Calculated properties

Calculations on Al3Ni2 (#71) ((100) plane strained biaxially by +2%, remaining dimensions unchanged) with r2SCAN yield a frequency of the lowest Γ-point optical mode (negative values denote imaginary frequencies) of 81.91 1/cm.
Calculations on zincblende MgSe (biaxial ε∥ = +1%, (110) plane) with HSE06 yield a calculated lowest direct bandgap of 3.522 eV. In the lab, unstrained MgSe (zincblende, F-43m) shows a band gap of 4.0 eV.
Calculations on ZrSnSSe3 (Cm) with HSE06+D3(BJ) yield a volume per atom of 23.6 Å^3/atom.
With WC, we obtain for CuAl (#131) a calculated VBM–CBM gap of 0.00 eV. Experiment gives CuAl (body-centered orthorhombic) a band gap of 0 eV (metallic, no gap).
Calculations on CsK4F5 (C2/m) with r2SCAN yield a formation enthalpy of -2.89 eV atom⁻¹.
With optB88-vdW, we obtain for NbMoPd (#129) an average DOS within approximately ±0.2 eV of the Fermi level of 0.747 states/eV per atom.
With r2SCAN, we obtain for MgHfIrRh (#216) an average DOS within approximately ±0.2 eV of the Fermi level of 0.175 states/eV per atom, a Fermi velocity averaged over the Fermi surface of 4.444 10⁵ m/s, a direction-averaged Drude plasma frequency of 2.318 eV and a ρ × λ (directional average) of 53.20 10⁻¹⁶ Ω m².
With LDA, we obtain for YCuSn (#186) an average DOS within approximately ±0.2 eV of the Fermi level of 0.166 states/eV per atom.
With PET-MAD-S 1.6 (machine-learned potential), we obtain for Ca2PdPtH8 (#12) a formation enthalpy of -0.42 eV atom⁻¹.
With DD-r²SCANH, we obtain for chalcopyrite MgSiP2 (uniaxial [001] strain of -0.75%) a calculated lowest direct bandgap of 2.106 eV. When unstrained MgSiP2 (chalcopyrite, I-42d) is measured, the band gap is 2.34 eV (UV-vis-NIR transmittance).
Calculations on Cu3Cd (#221) (at the lattice parameters of Au3Cd) with MS-B86bl yield an average DOS within approximately ±0.2 eV of the Fermi level of 0.346 states/eV per atom.
With PBEsol, we obtain for Sr3Sc2Cu2O5S2 (#139) a frequency of the lowest Γ-point optical mode (negative values denote imaginary frequencies) of 18.36 1/cm.